First-principles data

r2SCAN gives Li9O4 [P-31m] a volume of 8.5 Å³ per atom.

r2SCAN predicts that MnRuAl3 [I4mm] has a volume of 13.8 Å³ per atom.

r2SCAN predicts that Cu3SeS2 [Cmc21] has a volume of 18.1 Å³ per atom.

OFR2 predicts that Ni3Pt [P63/mmc] has a volume of 11.7 Å³ per atom.

r²SCAN+U predicts that MgW4O12 [P1] has a volume of 12.2 Å³ per atom.

PBEsol gives BaHgS2 [I4/mcm] a volume of 24.2 Å³ per atom. Measurements on BaHgS2 (Pmc21) find a volume of 27.86 Å³/atom (296 K, diffraction).

r2SCAN gives TiIr2B2 [C2/m] (no spin) a volume of 11.5 Å³ per atom.

rev-vdW-DF2 gives AlS2 [P-3m1] a volume of 17.6 Å³ per atom.

r2SCAN predicts that Ni2RuAl3 [P4/mmm] has a volume of 12.3 Å³ per atom.

r2SCAN gives MoRe3B4 [P-3m1] a volume of 10.6 Å³ per atom.

r²SCAN+rVV10 predicts that Sc3Se2S2 [C2/m] has a volume of 21.4 Å³ per atom.

r2SCAN predicts that Ni2InO4 [Fd-3m] has a volume of 10.9 Å³ per atom.

r2SCAN predicts that CoNiBe3 [I4mm] has a volume of 8.4 Å³ per atom.

r2SCAN predicts that boron nitride [Imm2] has a volume of 10.6 Å³ per atom. Measurements on BN (F-43m) find a volume of 5.91 Å³/atom (diffraction).

r²SCAN+rVV10 predicts that InAl2Sb3 [Cc] has a volume of 30.8 Å³ per atom.

r2SCAN predicts that LiPa2Os4Sn [P4/mmm] has a volume of 18.0 Å³ per atom.